compound	space group	case	theory	remark	result	experiment
Ca7In3N2	Cmmm	-	r²SCAN	-	compression modulus 48 GPa	-
BeHgSi2As4	I-4	temperature: 300	Boltzmann equation in PET-MAD, on a structure that the potential relaxed and DFT didn't	-	proportion of lattice thermal conductivity due to interband phonon tunnelling at room temperature (Boltzmann transport, machine-learned interatomic potential) 0.45 %; MLIP-BTE ratio of four-phonon to total scattering for heat-conducting modes at room temperature 12.9 %; MFP below which phonons contribute 50% of κ_lat at room temperature (ML potential, BTE) 206.4 nm; aa component of the lattice thermal conductivity tensor at room temperature (phonon Boltzmann equation, ML interatomic potential) 11.77 W m⁻¹ K⁻¹; lattice thermal conductivity along the b axis at room temperature from the Boltzmann transport equation with a machine-learning potential 11.77 W m⁻¹ K⁻¹; MLIP-based BTE lattice thermal conductivity along c at room temperature 9.80 W m⁻¹ K⁻¹	-
BaTa2O6	Cmcm	-	r²SCAN	-	maximum directional lattice thermal conductivity at room temperature from the Boltzmann transport equation with r2SCAN 5.62 W m⁻¹ K⁻¹	-
HfVO4	C2/m	-	r²SCAN	-	cell volume per atom 13.0 A^3/atom	-
KAuO2	Pmmm	(010) surface	r2SCAN+rVV10	may be polar	surface energy 1.18 J/m^2	-
PbNd2Si2Se8	Cc	-	r2SCAN+rVV10	-	calculated density 5.65 g/cm³; energy above the convex hull of competing phases -19 meV atom⁻¹	PbNd2Si2Se8 (trigonal, R-3c): density = 5.69 g/cm³ (X-ray density)
chalcopyrite MgSnAs2	-	-	r²SCAN	-	r2SCAN electronic dielectric constant 9.64	-
MnSe	P63mc	-	r²SCAN	-	calculated density 4.45 g/cm³; energy above the convex hull of competing phases -202 meV atom⁻¹; E_coh per atom 3.82 eV/atom	MnSe (Fm-3m): density = 5.59 g/cm³; MnSe (α, Fm-3m): cohesive energy = 697.9 kJ/mol (0 K, mass spectrometry)
TiV2O4	Fd-3m	temperature: 300	HSE	-	Γ_4ph/Γ_total of heat-carrying modes (300 K, BTE, HSE06) 7.6 %; phonon mean free path at 50% cumulative lattice thermal conductivity at room temperature (BTE, HSE06) 83.9 nm	-
CaLu2O4	Pnma	-	DD-r2SCANH with spin-orbit coupling	-	difference between the lowest direct and fundamental band gaps (E_dir − Eg) in DD-r2SCANH 0.00 eV	-
BeCdSi2As4	I-4	-	r2SCANh	-	net magnetic moment μ 0.00 μB per atom	-
K2BeSe2	Ibam	-	r²SCAN	-	net magnetic moment μ 0.00 μB per atom	-
rock-salt InTe	-	-	the Boltzmann equation for a metal (on r2SCAN's electron-phonon coupling, with PBEsol's spin-orbit correction)	-	r2SCAN electron mean free path at room temperature, including any spin-orbit correction 5.2 nm; phonon-limited electrical resistivity at room temperature (r2SCAN, including any spin-orbit correction) 24.54 uOhm cm; line resistivity at 8 nm linewidth and 300 K (square cross-section, r2SCAN with any spin-orbit coupling correction) 34.8 uOhm cm; electron transport relaxation time τtr at room temperature (Drude model, r2SCAN, incl. any SOC correction) 4.6 fs; ρ_max/ρ_min over directions (r2SCAN, SOC-corrected where applicable) 1.00; phonon-limited resistivity at room temperature along the most conductive direction (r2SCAN, with any spin-orbit correction) 24.54 uOhm cm	-
rhombohedral BiFeO3	R3c	-	r2SCAN+U+rVV10	-	theoretical E_gap 2.55 eV	-
orthorhombic perovskite CdTiO3	Pnma	-	HSE	-	theoretical minimum vertical gap between the valence and conduction bands 3.75 eV; theoretical energy gap including spin-orbit interaction 3.75 eV; calculated density 6.35 g/cm³; energy above the convex hull of competing phases 41 meV atom⁻¹	band gap = 2.8 eV (powder, diffuse reflectance), density = 6.5 g/cm³ (orthorhombic, 298 K)
Ca2YNbO6	P21/c	(11-1) surface	r²SCAN	-	surface energy 1.24 J/m^2	-
beta-TaON	P21/c	-	r²SCAN	-	calculated density 10.95 g/cm³; energy above the convex hull of competing phases -53 meV atom⁻¹; E_coh per atom 7.37 eV/atom	-
Y7Cu2Te2	Imm2	-	HSE	-	theoretical E_gap 0.00 eV	-
Au4Se5S	Pmmn	(001) surface	r²SCAN	-	surface energy 0.02 J/m^2	-
HgVO3	P-1	-	r2SCAN+rVV10	-	calculated density 7.09 g/cm³; energy above the convex hull of competing phases -22 meV atom⁻¹; E_coh per atom 4.76 eV/atom	-
CuNb2O6	Pbcn	-	r2SCAN+U	-	formation enthalpy -2.51 eV/atom	-
BaSrFe4O8	P-31m	-	r2SCAN+U	-	cell volume per atom 14.9 A^3/atom	volume = 14.83 Å³/atom (diffraction)
Li3YIn4	R-3m	-	r2SCAN+rVV10	-	formation enthalpy -0.40 eV/atom	-
VFe3Si2	P-3m1	-	r²SCAN	-	compression modulus 239 GPa	-